First-principles data

| Compound | Space group | System | Method | Remark | Result | expt. |
|---|---|---|---|---|---|---|
| tetragonal LaRu2Ga2B | P4/mmm | point defect Cd_Ga, substitution level 1/8 | r2SCAN | - | density of states within about 0.4 eV of the Fermi level 0.351 states/eV per atom | - |
| rhombohedral KNa2Au3P2 | R-3m | point defect As_P, substitution level 1/16 | r2SCAN | - | lattice constant a 5.888 Å; lattice constant c 18.76 Å; mean distance from the doped site to its 3 nearest neighbours 2.526 Å; change in volume per atom 0.206 % | - |
| cubic Y2IrRh | Fm-3m | point defect Pt_Ir, substitution level 1/8 | optPBE-vdW | - | density of states within about 0.4 eV of the Fermi level 0.419 states/eV per atom | - |
| monoclinic CoPtSe4 | P2/m | - | rVV10 | - | bulk modulus 62 GPa | - |
| tetragonal CoCu3Al4 | P4/mmm | - | WC | doubtful: it includes the strain energy of another functional's geometry | formation energy -0.3 eV/atom | - |
| tetragonal K3NiO2 | P4_2/mnm | (100) surface plane, film 12.0 angstroms in thickness | r2SCAN+rVV10 | - | surface energy 0.7 J/m2 | - |
| Pt2Si | I4/mmm | Re substituting for Pt, 1 in 16 | r2SCAN+SOC | - | density of states within about 0.4 eV of the Fermi level 0.255 states/eV per atom | - |
| hexagonal Sc6ZnTe2 | P-62m | (10-10) surface plane, film 20.0 angstroms in thickness | r2SCAN+SOC | doubtful: it includes the strain energy of another functional's geometry | surface energy 0.9 J/m2 | - |
| hexagonal La2NiCuGe2 | P-6m2 | (11-20) surface plane, film 8.3 angstroms in thickness | LDA | - | density of states within about 0.2 eV of the Fermi level 0.878 states/eV per atom | - |
| Ca5Pb3 | P63/mcm | (10-11) surface, 10.4 Å film | r2SCAN | - | mean distance to the nearest neighbour 3.163 Å; distance between the film's outermost nuclei 9.112 Å; shortest distance between two atoms 3.020 Å | - |
| tetragonal TiAg3Zn12 | P4/mmm | point defect Va_Ag× (site 2 of 2), calculated in a cell of 32 atoms | r2SCAN+SOC | - | density of states within about 0.4 eV of the Fermi level 0.325 states/eV per atom | - |
| monoclinic Sr2Nb2O7 | C2/m | (110) surface plane, film 11.2 angstroms in thickness | HSE06 | - | mean distance to the nearest neighbour 1.945 Å; distance between the film's outermost nuclei 10.13 Å; shortest distance between two atoms 1.801 Å | - |
| rhombohedral Cs5CuSb2 | R-3m | point defect Va_Sb×, calculated in a cell of 32 atoms | PBEsol | - | theoretical widest gap near the Fermi level 0.736 eV; theoretical gap between filled and empty levels 0.000 eV | - |
| TlCoCl3 | P63/mmc | (10-10) surface, 5.9 Å film | PBEsol+SOC | doubtful: it includes the strain energy of another functional's geometry | surface energy 0.1 J/m2 | - |
| Pt3Ge2 | Cmcm | Re substituting for Pt (10-fold site), 16.7% Re | r2SCAN | - | lattice constant a 3.447 Å; lattice constant b 12.14 Å; lattice constant c 7.658 Å; mean distance from the doped site to its 10 nearest neighbours 2.729 Å; change in volume per atom -1.009 % | - |
| Ta2Ru3Co3 | P4mm | Ni substituting for Co (next to 4 Co, 4 Ru and 4 Ta), 1 in 12 | r2SCAN+rVV10 | - | density of states within about 0.4 eV of the Fermi level 0.984 states/eV per atom | - |
| La3IrNi2Zn3 | - | slab model of the (10-10) surface, approximately 12 Å thick, indexed in the ordered unit cell, with Ce on the outermost La sites | PBEsol | - | work function 3.0 eV | - |
| Pb4At7I | Cm | - | HSE06 | doubtful: it includes the strain energy of another functional's geometry | energy of mixing from PbAt2 and PbI2 in the P63mc structure 0.111 meV/atom | - |
| HfZr3MoC5 | R3m | B substituting for C (site 3 of 5), 1 in 15 | r2SCAN+D3(BJ) | doubtful: it includes the strain energy of another functional's geometry | substitution energy 1.4 eV | - |
| tetragonal Y3Co2Ni | P4/mmm | (110) surface plane, film 4.7 angstroms in thickness | PBEsol | - | net magnetic moment 0.2 μB/atom | - |
| monoclinic SnGeSi2O8 | P2 | point defect Va_O× (site 1 of 4), calculated in a cell of 24 atoms | vdW-DF3-opt2 | - | theoretical widest gap near the Fermi level 2.271 eV; theoretical gap between filled and empty levels 2.271 eV | - |
| orthorhombic CeSI | Pbca | - | CHGNet 0.3.0 (machine-learned potential) | doubtful: it relaxed to a cell whose proportions differ from the given one's by over 8% | volume 31 Å³/atom | volume = 30.90 Å³/atom (diffraction) |
| NiAu2Zn | P4/mmm | neutral Au-on-Zn antisite, 32-atom cell, from the pure elements | HSE06 | doubtful: it includes the strain energy of another functional's geometry | formation energy 1.3 eV | - |
| orthorhombic Mg2InPN4 | Pmn2_1 | point defect Ge_In, substitution level 1/8 | PBEsol+D3 | doubtful: it includes the strain energy of another functional's geometry | substitution energy 1.1 eV | - |